According to DFT-r2SCAN, WMo₂ (Fmmm) has a density of states within about 0.2 eV of the Fermi energy of 0.512 states/eV per atom and a Fermi velocity averaged over the Fermi surface of 7.774 10⁵ m/s. At the MACE-MPA-0 (machine-learned potential) level, the Nb₂Cr₂CN(010) surface (P2₁/m) (9.1 Å film) shows a surface energy of 2.60 J/m^2. At the DFT (LDA) level, the rock-salt lithium chloride(001) surface (Fm3̄m) (10.1 Å film) shows a theoretical minimum vertical band gap of 5.971 eV. Experimentally, bulk LiCl (Fm-3m) has a band gap of 9.4 eV. At the DFT (LDA) level, a neutral N vacancy (site 3 of 4) in TiNb7N8 (Pmm2) (32-atom cell, from the pure elements) (remark: doubtful: it includes the strain energy of another functional's geometry) shows an energy of formation of 3.67 eV.